When WSCl4 (I4) is calculated with r²SCAN+D4, the average volume per atom is 27.8 A^3/atom. Experiment gives WSCl4 (P-1) a volume of 26.27 Å³/atom (diffraction). When spinel ZnGa2O4 (Fd-3m) is calculated with r2SCAN meta-GGA, the high-frequency dielectric constant is 3.85, the lowest optical phonon frequency ω_opt(Γ) is 133 1/cm and the max. Gamma-point phonon frequency (incl. LO/TO splitting) is 709 1/cm. Experimentally, it has an electronic permittivity of 3.78 (single crystal, infrared ellipsometry). When BaMg3In2 (P6/mmm) (wavelength: 250, thickness: 10) is calculated with PBEsol, from the optical spectrum, the Drude plasma frequency is 4.58 eV. When Pb2ThS4 (I-42d) is calculated with r²SCAN+rVV10, the mass per unit volume is 7.74 g/cc, the energy relative to the most stable decomposition products is 65 meV/atom and the cohesive energy is 4.87 eV atom⁻¹. We ran DFT (PBEsol) on Sc2TlC (R3m) and found that its total magnetic moment per atom is 0.00 μ_B/atom. We ran HSE06 hybrid DFT on CaIn2P2 (R-3m) and found that its calculated band gap is 1.08 eV. When SrGa2O4 (Cmcm) is calculated with r2SCAN meta-GGA, the total magnetic moment per atom is 0.00 μ_B/atom. We ran r²SCAN+D4 on WO2I2 (Imm2) and found that its average volume per atom is 24.8 A^3/atom. When layered hexagonal AlN is calculated with HSE06 hybrid DFT, the calculated smallest valence-to-conduction band separation at the same k-point is 4.77 eV. Experimentally, AlN (F-43m) has a smallest direct gap of 5.93 eV (film, spectroscopic ellipsometry). When BSeF (Amm2) is calculated with DFT (PBE), the mass per unit volume is 2.24 g/cc, the energy relative to the most stable decomposition products is 60 meV/atom and the cohesive energy is 4.61 eV atom⁻¹. We ran a learned potential, quasi-harmonic to first order, on a structure that the potential relaxed and DFT didn't on K4CaMg3F12 (Im-3m) and found that its αc (300 K, MLIP) is 16.7 10⁻⁶/K. When KIO3 (Pnma) is calculated with PBE0, the PBE0 band gap is 6.31 eV. Measurements on KIO3 (P1) find an optical gap of 4.02 eV (single crystal, 298 K, optical absorption edge).